{"compound": "TmPdGa2", "space_group": "Cmcm", "method": "DFT (r2SCAN)", "volume [Å³/atom]": 18, "experimental value": "volume = 17.85 Å³/atom (diffraction)"}
{"compound": "NiSiSe", "space_group": "Pca21", "method": "r2SCAN + SOC", "spin splitting ΔEVB [meV]": 33, "conduction-band spin splitting Δc [meV]": 4}
{"compound": "BaSrPdO3", "space_group": "C2/m", "method": "DFT (r2SCAN)", "energy spacing of the two uppermost valence bands [eV]": 0.04}
{"compound": "Fe2InBr6Cl2", "space_group": "P1", "method": "r2SCAN+U+rVV10", "volume [Å³/atom]": 32}
{"compound": "Ba6Ag5Au", "space_group": "Cmmm", "method": "DFT (r2SCAN)", "ε1 at 633 nm": 3.1, "imaginary part of the dielectric function at 633 nm": 5.0}
{"compound": "Sc4Co3Pt", "space_group": "Pmmm", "method": "DFT (r2SCAN)", "magnitude of the Co spin magnetic moment with spin-orbit coupling [μ_B]": 1.30, "total ms (with SOC) [μB per formula unit]": 1.24}
{"compound": "BaMgRuGa2", "space_group": "P4/mmm", "method": "DFT (r2SCAN)", "free-carrier plasma energy without interband screening [eV]": 3.22, "lowest principal unscreened plasma frequency [eV]": 3.06, "first (lowest) plasmon energy [eV]": 11.86, "onset of interband transitions [eV]": 0.55, "solar energy absorption of an opaque layer [%]": 61, "VLT (10 nm film) [%]": 33}
{"compound": "C6H5NO2S3", "space_group": "P2_1/c", "method": "r2SCAN+rVV10 shifted to the HSE06 gap", "589 nm refractive index along an indicatrix axis inclined at 27° to a": 1.73, "nb(589 nm)": 2.03, "refractive index at 589 nm at 48° to the c axis": 2.08}